Simulation summary

| Formula | Symmetry | System | Functional | V/N [A^3/atom] | observed |
|---|---|---|---|---|---|
| Na₃K₃Zn₂NiO₆ | No. 157 | - | r2SCAN meta-GGA | 20.2 | - |
| MgCdCu₄O₆ | No. 25 | - | DFT (PBEsol) | 10.7 | - |
| SrLaAgSe₃ | No. 12 | biaxially strained by +1.5% in the (010) plane | HSE06 hybrid DFT | 28.8 | - |
| WCu₃ | No. 225 | biaxially strained by -3.6% in the (001) plane | EAM (force field) | 13.1 | - |
| Pd₂CuIn | No. 123 | biaxially strained by +2% in the (110) plane | DFT (PBEsol) | 15.3 | - |
| V2WSi6 | C222 | - | DFT (PBEsol) | 12.8 | - |
| ScRhPtSn | No. 119 | biaxially strained by +3% in the (110) plane | PET-OMAD-S (machine-learned potential) | 17.2 | - |
| AlIn₃Ga₄N₆Sb₂ | No. 6 | - | r2SCAN meta-GGA | 16.3 | - |
| Cs₂LiBiI₆ | No. 225 | - | r2SCAN meta-GGA | 44.2 | - |
| SrCaSe₄ | No. 125 | - | HSE06 hybrid DFT | 26.1 | - |
| Ti₂HfS₄Se₂ | No. 8 | at 2 GPa | r²SCAN+D3(BJ) | 20.1 | - |
| Mg₂Sn₅S₅Se₂ | No. 160 | biaxially strained by -2.4% in the (10-10) plane | r2SCAN meta-GGA | 22.8 | - |
| RhPS | No. 31 | - | PET-MAD-S 1.6 (machine-learned potential) | 15.6 | - |
| C₄H₈CuN₂O₄ | No. 14 | at 6 GPa | rVV10 | 7.1 | C4H8CuN2O4 (P21/c) at ambient pressure: volume 8.43 Å³/atom (298 K, diffraction) |
| Hg₄Se₃S | No. 9 | - | r²SCAN+D3(BJ) | 26.6 | - |
| beta-Al₂TiO₅ | - | biaxially strained by -1.2% in the (001) plane | DFT (PBEsol) | 10.0 | - |
| Ni2In-type MnNiSi | - | - | DFT-LDA | 10.7 | - |
| C3H9ClSi | P21/m | at 2 GPa | HSE06+D3 | 9.5 | C3H9ClSi (P21/m) at ambient pressure: volume 11.72 Å³/atom (157 K, diffraction) |
| Sr2GaP2O8F2 | P21/c | +0.75% biaxial strain in the (001) plane | PET-OMAD-S+D3(BJ) (machine-learned potential) | 12.6 | - |
| In4Cd3 | R-3m | at 3 GPa | PET-OMAD-S (machine-learned potential) | 22.7 | - |
| Cu₂Au₃Sb | No. 65 | - | BEEF-vdW | 17.9 | - |
| RhPd | No. 141 | uniaxial strain ε = +2% along [001] | r2SCAN meta-GGA | 14.4 | - |
| MgV2B6 | P6/mmm | - | PET-MAD-S 1.6 (machine-learned potential) | 8.2 | - |
| Ba₂Y₂Ge₂O | No. 139 | - | DFT (PBEsol) | 26.5 | - |